First-principles data

According to GGA-PBEsol, zinc-blende beryllium selenide [F-43m] has a lattice constant a of 5.135 Å, a density of 4.317 g/cm³, a mean distance to the nearest neighbour of 2.223 Å and a mean distance from Se to its 4 nearest neighbours of 2.223 Å. Measurements on it find a = 5.139 Å (sphalerite, 298 K) and a density of 4.315 g/cm³ (sphalerite). At the GGA-PBEsol level, VNbCN [R3m] shows a lattice constant a of 3.031 Å, a lattice constant c of 14.76 Å, a density of 7.210 g/cm³ and a mean distance to the nearest neighbour of 2.098 Å. At the GGA-PBEsol level, gallium monoarsenide shows a lattice constant a of 5.664 Å, a density of 5.286 g/cm³, a mean distance to the nearest neighbour of 2.453 Å, a shortest distance from Ga to its first shell of neighbours of 2.453 Å and a longest distance from Ga to its first shell of neighbours of 2.453 Å. In experiments on it, a = 5.653 Å (zincblende, 300 K) and the density is 5.32 g/cm³ (cubic, 298 K). At the r²SCAN level, B2NP [P-4m2] (+1.5% uniaxial strain along [001]) shows a lattice constant a of 2.894 Å, a lattice constant c of 4.198 Å, a density of 3.146 g/cm³, a mean distance to the nearest neighbour of 1.742 Å, a shortest distance from P to its first shell of neighbours of 1.894 Å and a longest distance from P to its first shell of neighbours of 1.894 Å. According to GGA-PBEsol, GaAlSb2 [P-4m2] (+1.5% biaxial strain in the (001) plane) has a lattice constant a of 4.411 Å, a lattice constant c of 6.043 Å, a density of 4.804 g/cm³, a mean distance to the nearest neighbour of 2.671 Å, a shortest distance from Ga to its first shell of neighbours of 2.669 Å and a longest distance from Ga to its first shell of neighbours of 2.669 Å. According to r²SCAN, MoVC2 [R-3m] has a lattice constant a of 3.008 Å, a lattice constant c of 14.81 Å, a density of 7.337 g/cm³ and a mean distance to the nearest neighbour of 2.113 Å. At the GGA-PBEsol level, rock-salt titanium(IV) carbide shows a lattice constant a of 4.293 Å, a density of 5.026 g/cm³, a mean distance to the nearest neighbour of 2.147 Å, a shortest distance from C to its first shell of neighbours of 2.147 Å and a longest distance from C to its first shell of neighbours of 2.147 Å. Measurements on it find a = 4.327 Å (fcc, X-ray diffraction) and a density of 4.94 g/cm³ (theoretical density). According to GGA-PBEsol, zinc silicon nitride [R-3m] ((0001)-plane biaxial strain: +1.6%) has a lattice constant a of 2.863 Å, a lattice constant c of 14.79 Å, a density of 5.764 g/cm³, a mean distance to the nearest neighbour of 2.002 Å, a shortest distance from Si to its first shell of neighbours of 1.934 Å and a longest distance from Si to its first shell of neighbours of 1.934 Å. At the GGA-PBEsol level, ordered Sc$_{0.5}$Al$_{0.5}$N [P3m1] ((0001)-plane biaxial strain: +2.4%) shows a lattice constant a of 3.406 Å, a lattice constant c of 4.859 Å, a density of 3.401 g/cm³, a mean distance to the nearest neighbour of 1.950 Å, a shortest distance from N to its first shell of neighbours of 1.891 Å and a longest distance from N to its first shell of neighbours of 2.154 Å. At the GGA-PBEsol level, antifluorite Li2Te [Fm-3m] shows a lattice constant a of 6.470 Å, a density of 3.469 g/cm³ and a mean distance to the nearest neighbour of 2.802 Å. Measurements on Li2Te (Fm-3m) find a = 6.51 Å (cF12) and a density of 3.39 g/cm³ (fluorite, X-ray). At the GGA-PBEsol level, trimagnesium diantimonide [P-3m1] (-1.5% [11-20] uniaxial strain) shows a lattice constant a of 4.564 Å, a lattice constant c of 7.198 Å, a density of 4.093 g/cm³, a mean distance to the nearest neighbour of 2.864 Å, a shortest distance from Mg to its first shell of neighbours of 2.817 Å and a longest distance from Mg to its first shell of neighbours of 3.243 Å. In the lab, unstrained Mg3Sb2 (P-3m1) shows a density of 3.99 g/cm³. In the lab, unstrained Mg3Sb2 (trigonal, CaAl2Si2-type, P-3m1) shows a = 4.562, c = 7.229 Å (299.45 K, synchrotron powder XRD). According to GGA-PBEsol, ordered Ge$_{0.25}$Si$_{0.75}$ [P-4m2] has a lattice constant a of 3.888 Å, a lattice constant c of 5.494 Å, a density of 3.136 g/cm³, a mean distance to the nearest neighbour of 2.372 Å, a shortest distance from Si to its first shell of neighbours of 2.363 Å and a longest distance from Si to its first shell of neighbours of 2.398 Å. According to r²SCAN, ordered Si$_{0.5}$Sn$_{0.5}$ [P6$_{3}$mc] ((0001)-plane biaxial strain: +0.75%) has a lattice constant a of 4.270 Å, a lattice constant c of 6.972 Å, a density of 4.429 g/cm³, a mean distance to the nearest neighbour of 2.614 Å, a shortest distance from Si to its first shell of neighbours of 2.614 Å and a longest distance from Si to its first shell of neighbours of 2.618 Å. At the GGA-PBEsol level, ordered W$_{0.5}$Mo$_{0.5}$N [P-6m2] shows a lattice constant a of 2.846 Å, a lattice constant c of 5.701 Å, a density of 12.78 g/cm³ and a mean distance to the nearest neighbour of 2.161 Å. According to GGA-PBEsol, gallium monophosphide (pressure: 8 GPa) has a lattice constant a of 5.294 Å, a density of 4.507 g/cm³, a mean distance to the nearest neighbour of 2.292 Å, a shortest distance from P to its first shell of neighbours of 2.292 Å, a longest distance from P to its first shell of neighbours of 2.292 Å and a change in volume of -7.580 %. Experiment gives GaP (F-43m) at ambient pressure a density of 4.129 g/cm³ (300 K). Experiment gives GaP (zincblende, F-43m) at ambient pressure a = 5.45 Å (table headed low temperature). According to GGA-PBEsol, palladium has a lattice constant a of 3.873 Å, a density of 12.17 g/cm³, a mean distance to the nearest neighbour of 2.738 Å and a mean distance from Pd to its 12 nearest neighbours of 2.738 Å. Measurements on Pd (Fm-3m) find a = 3.891 Å and a density of 12.02 g/cm³ (at STP). According to GGA-PBEsol, CaNi2Si2 [I4/mmm] has a lattice constant a of 3.948 Å, a lattice constant c of 9.579 Å, a density of 4.752 g/cm³ and a mean distance to the nearest neighbour of 2.438 Å. In the lab, it shows a = 3.987, c = 9.672 Å (diffraction). At the GGA-PBEsol level, indium mononitride ((0001)-plane biaxial strain: +1.2%) shows a lattice constant a of 3.573 Å, a lattice constant c of 5.648 Å, a density of 6.850 g/cm³, a mean distance to the nearest neighbour of 2.165 Å, a shortest distance from In to its first shell of neighbours of 2.165 Å and a longest distance from In to its first shell of neighbours of 2.167 Å. Experiment gives unstrained InN (wurtzite, P63mc) a = 3.54 Å (298 K) and a density of 6810 kg/m³, or 6.81 g/cm³ (300 K). At the GGA-PBEsol level, AlBNAs [R3m] shows a lattice constant a of 3.245 Å, a lattice constant c of 16.24 Å, a density of 4.261 g/cm³, a mean distance to the nearest neighbour of 1.790 Å, a shortest distance from Al to its first shell of neighbours of 1.951 Å and a longest distance from Al to its first shell of neighbours of 1.951 Å. According to GGA-PBEsol, L12 MgAg$_{3}$ has a lattice constant a of 4.079 Å, a density of 8.516 g/cm³, a mean distance to the nearest neighbour of 2.884 Å, a shortest distance from Ag to its first shell of neighbours of 2.884 Å and a longest distance from Ag to its first shell of neighbours of 2.884 Å. Experiment gives it a = 4.109 Å (diffraction). At the r²SCAN level, Pb2STe [R-3m] shows a lattice constant a of 4.422 Å, a lattice constant c of 21.61 Å, a density of 7.813 g/cm³ and a mean distance to the nearest neighbour of 3.075 Å. At the r²SCAN level, ZrSiC$_{2}$ [P6$_{3}$mc] shows a lattice constant a of 3.307 Å, a lattice constant c of 11.25 Å, a density of 4.466 g/cm³ and a mean distance to the nearest neighbour of 1.974 Å. According to GGA-PBEsol, ordered In$_{0.5}$Al$_{0.5}$N [R-3m] has a lattice constant a of 3.076 Å, a lattice constant c of 15.28 Å, a density of 6.759 g/cm³ and a mean distance to the nearest neighbour of 2.139 Å. At the r²SCAN level, D022 vanadium trialuminide ((001)-plane biaxial strain: +2%) shows a lattice constant a of 3.819 Å, a lattice constant c of 8.179 Å, a density of 3.672 g/cm³, a mean distance to the nearest neighbour of 2.700 Å, a shortest distance from V to its first shell of neighbours of 2.700 Å and a longest distance from V to its first shell of neighbours of 2.798 Å. In the lab, unstrained VAl3 (tetragonal, I4/mmm) shows a = 3.78, c = 8.322 Å. At the GGA-PBEsol level, AuCu3-type YIn$_{3}$ [Pm-3m] shows a lattice constant a of 4.565 Å, a density of 7.562 g/cm³ and a mean distance to the nearest neighbour of 3.228 Å. Measurements on YIn3 (Pm-3m) find a = 4.6 Å (diffraction). According to GGA-PBEsol, MgZn2O3 [P3m1] (+0.5% uniaxial strain along [0001]) has a lattice constant a of 3.222 Å, a lattice constant c of 7.897 Å, a density of 4.750 g/cm³, a mean distance to the nearest neighbour of 1.970 Å, a shortest distance from Mg to its first shell of neighbours of 1.963 Å and a longest distance from Mg to its first shell of neighbours of 1.979 Å. At the GGA-PBEsol level, 3C-SiC [F-43m] shows a lattice constant a of 4.357 Å, a density of 3.221 g/cm³, a mean distance to the nearest neighbour of 1.886 Å, a shortest distance from Si to its first shell of neighbours of 1.886 Å and a longest distance from Si to its first shell of neighbours of 1.886 Å. In the lab, SiC (F-43m) shows a = 4.35 Å (fcc) and a density of 3.2 g/cm³ (cubic, 298 K). At the GGA-PBEsol level, CsCl-type rhodium aluminide shows a lattice constant a of 2.973 Å, a density of 8.210 g/cm³, a mean distance to the nearest neighbour of 2.574 Å and a mean distance from Rh to its 8 nearest neighbours of 2.574 Å. In the lab, it shows a = 2.99 Å (CsCl type) and a density of 8.1 g/cm³ (X-ray). According to GGA-PBEsol, body-centered cubic elemental rubidium has a lattice constant a of 5.573 Å, a density of 1.640 g/cm³, a mean distance to the nearest neighbour of 4.826 Å, a shortest distance from Rb to its first shell of neighbours of 4.826 Å and a longest distance from Rb to its first shell of neighbours of 4.826 Å. In experiments on Rb (Im-3m), a = 5.7 Å (bcc) and the density is 1.53 g/cm³ (cubic). At the GGA-PBEsol level, hexagonal lanthanum oxysulphide (pressure: 8 GPa) shows a lattice constant a of 3.942 Å, a lattice constant c of 6.706 Å, a density of 6.289 g/cm³, a mean distance to the nearest neighbour of 2.475 Å, a shortest distance from La to its first shell of neighbours of 2.360 Å and a longest distance from La to its first shell of neighbours of 2.376 Å. As measured, La2O2S (P-3m1) at ambient pressure has a density of 5.87 g/cm³ (293 K). As measured, La2O2S (hexagonal, P-3m1) at ambient pressure has a = 4.051, c = 6.943 Å. At the r²SCAN level, A15 niobium-three-tin [Pm-3n] shows a lattice constant a of 5.303 Å, a density of 8.852 g/cm³, a mean distance to the nearest neighbour of 2.730 Å and a mean distance from Sn to its 12 nearest neighbours of 2.964 Å. When it is measured, a = 5.289 Å and the density is 8.95 g/cm³ (Cr3Si type). According to GGA-PBEsol, RuO2 [P42/mnm] (+2.25% uniaxial strain along [110]) has a lattice constant a of 4.520 Å, a lattice constant c of 3.064 Å, a density of 7.061 g/cm³, a mean distance to the nearest neighbour of 1.949 Å, a shortest distance from Ru to its first shell of neighbours of 1.931 Å and a longest distance from Ru to its first shell of neighbours of 1.985 Å. Measurements on unstrained RuO2 (P42/mnm) find a density of 7 g/cm³. Measurements on unstrained RuO2 (tetragonal, P42/mnm) find a = 4.491, c = 3.106 Å (298 K).